Computed values

Formula & Symmetry & Case & Theory & Volume per atom [Å³/atom] & experiment \\
\hline
orthorhombic YSc2In2N5 & #44 & +1% (001) biaxial strain & LDA & 12.2 & - \\
trigonal ordered Mg0.5Hg0.5Se & #156 & uniaxially strained by -1.5% along [1-100] & PBEsol & 27.5 & - \\
orthorhombic ZrSiO4 & #65 & - & SevenNet-l3i5 (machine-learned potential) & 10.7 & ZrSiO4 (I41/amd): volume 10.88 Å³/atom (diffraction) \\
monoclinic Pd3Ni5Si8 & #8 & uniaxially strained by +3% along [001] & PBE & 13.4 & - \\
rhombohedral Au2In3Bi & #160 & - & PBEsol & 24.7 & - \\
monoclinic MgHfO3 & #8 & - & SevenNet-l3i5 (machine-learned potential) & 11.0 & - \\
trigonal Ni2In3 & #164 & +2% (0001) biaxial strain & PET-OMat-S (machine-learned potential) & 18.7 & unstrained Ni2In3 (P-3m1): volume 17.65 Å³/atom (diffraction) \\
orthorhombic Ti2NF2Cl & #47 & uniaxially strained by -2% along [010] & PET-OMAD-S (machine-learned potential) & 13.0 & - \\